Calculated properties

DFT (LDA) run on RuWO5 in No. 107 (remark: doubtful: it includes the strain energy of another functional's geometry) finished: formation energy = -1.6 eV/atom
DFT-PBE run on ZnSn2PbO4 in I4mm finished: formation energy = -1.3 eV/atom
revPBE+D3(BJ) run on Al3AsSb2 in No. 44 finished: formation energy = -0.1 eV/atom
r2SCAN+rVV10 run on rock-salt GeSe in Fm-3m finished: formation energy = -0.2 eV/atom [experiment: GeSe (Pnma): formation enthalpy -50.3 kJ/mol (298.15 K, fluorine combustion calorimetry)]
MACE-MPA-0 (machine-learned potential) run on Ti3Nb2C2N3 in No. 44 finished: formation energy = -1.2 eV/atom
revTPSS run on CaAl2HfO6 in No. 51, Pmma ordering, 67% unlike pairs (remark: doubtful: it includes the strain energy of another functional's geometry) finished: formation energy = -3.2 eV/atom
DFT (LDA) run on Li3PS2Se2 in No. 113, Cmm2 ordering, 29% unlike pairs (remark: doubtful: the cells may differ in a second way, such as a distortion that only some of them made, so their differences needn't come from the stated change) finished: formation energy = -0.9 eV/atom
WC run on silicon(IV) oxide in No. 9 (remark: doubtful: it includes the strain energy of another functional's geometry) finished: formation energy = -2.8 eV/atom [experiment: formation enthalpy -907.4 kJ/mol (298.15 K, assessed thermochemical data)]
DFT-PBE run on Re2Cr in No. 164 finished: formation energy = 0.2 eV/atom
DFT-PBEsol run on K2NbBiO6 in No. 225 (remark: doubtful: it includes the strain energy of another functional's geometry) finished: formation energy = -1.9 eV/atom
PBE+U run on Ni4SbB3O10 in No. 8 finished: formation energy = -1.9 eV/atom
DFT-PBEsol run on NbWS4, 2D form finished: formation energy = -1.0 eV/atom
DFT-PBEsol run on TaMnFe4 in No. 187 finished: formation energy = -0.1 eV/atom
PBE+U run on Li2V3InO8 in No. 12 finished: formation energy = -2.4 eV/atom
WC run on BAl6PAs6 in No. 44 (remark: doubtful: it includes the strain energy of another functional's geometry) finished: formation energy = -0.3 eV/atom
DFT (LDA) run on In2TeSe in No. 186 finished: formation energy = -0.4 eV/atom